1. ordered Zr0.5Ti0.5O2 (#119), -1.5% uniaxial strain along [001]: CHGNet 0.3.0 (machine-learned potential) energy difference ΔE with respect to the unstrained lattice 1.001 meV per atom, σ (uniaxial, tension positive) -1.596 GPa
2. Co3Mg2LiO8 (#160): GGA-PBEsol (remark: doubtful) near-Fermi-level density of states (DOS, window half-width ≈ 0.4 eV) 0.446 states/eV per atom, spin polarization near the Fermi level -77.50 %
3. ordered Zr0.5Ti0.5S2 (#164), +2.4% biaxial strain in the (0001) plane, other dimensions held: MACE-MPA-0+D3(BJ) (machine-learned potential) lowest Γ-point phonon frequency excluding acoustic modes (imaginary reported as negative) -79.62 cm-1
4. AlGa5N3Sb3 (#6): DFT-LDA (remark: doubtful: it includes the strain energy of another functional's geometry) E_form -0.12 eV atom⁻¹
5. rock-salt ScN (Fm-3m): DFT-LDA volume per atom 10.9 A^3/atom; vs measured: volume = 10.94 Å³/atom (diffraction)
6. NbTaLi2O6 (#148): PW91 E_form -2.74 eV atom⁻¹
7. chalcopyrite silver aluminum diselenide: PET-MAD-S 1.6 (machine-learned potential) lowest Γ-point phonon frequency excluding acoustic modes (imaginary reported as negative) 35.27 cm-1
8. GaCuCs2Cl6 (#225): AM05 (remark: doubtful: it includes the strain energy of another functional's geometry) E_form -1.26 eV atom⁻¹
9. CuNa2LiSe2 (#187), -1% biaxial strain in the (0001) plane: PW91 calculated Eg 0.49 eV
10. Al2NP (#38): PBE+D3(BJ) volume per atom 14.2 A^3/atom
11. Cd4SSe2Te (#6), +1% biaxial strain in the (001) plane: PET-MAD-S 1.6 (machine-learned potential) volume per atom 29.7 A^3/atom
12. TiSn3S4Se4, sheet: GGA-PBE (remark: doubtful) valence band maximum below the vacuum level 5.88 eV
13. ferroelectric lithium tantalate (#161), +1% uniaxial strain along [11-20]: PBE0@PBE calculated direct band gap 6.313 eV; vs measured: unstrained LiTaO3 (R3c): smallest direct gap = 4.9 eV (298 K)
14. Al2B3N5 (#160), +1.5% uniaxial strain along [0001]: GGA-PBE hole effective mass (harmonic mean over directions) 1.053 m_0
15. Mn2Ir5ZnP2 (Pbam): GGA-PBE total magnetic moment per atom 0.00 μB per atom
16. CdBeSSe (Pmm2): r2SCAN meta-GGA lowest Γ-point phonon frequency excluding acoustic modes (imaginary reported as negative) 85.52 cm-1, mean clamped-ion dielectric constant 5.750, directionally averaged long-wavelength refractive index 2.398
17. GaInSe2Te (#8): rev-vdW-DF2 average nearest-neighbor distance at the 6-coordinate In site 2.844 Å
18. In4PAs3 (Pmm2): GFN1-xTB (tight binding) lowest Γ-point phonon frequency excluding acoustic modes (imaginary reported as negative) 12.59 cm-1
19. Sb2Al3As5 (#160): DFT-LDA E_form -0.12 eV atom⁻¹
20. ZnCoO2 (#8), -2.25% biaxial strain in the (001) plane, other dimensions held: PET-OMat-S (machine-learned potential) energy difference ΔE with respect to the unstrained lattice 11.85 meV per atom, half-trace of the in-plane stress tensor (compression negative) -7.101 GPa
21. WSnSe4 (#10): DFT-LDA (remark: doubtful: it includes the strain energy of another functional's geometry) E_form -0.27 eV atom⁻¹
22. PbSnTeSe (#1): GGA-PBE volume per atom 32.5 A^3/atom
23. MgSc6HfO12 (C2): PW91 electron effective mass m* 0.80 m_0
24. Sn2AlLiP4 (#82): PET-OMat-S (machine-learned potential) volume per atom 23.4 A^3/atom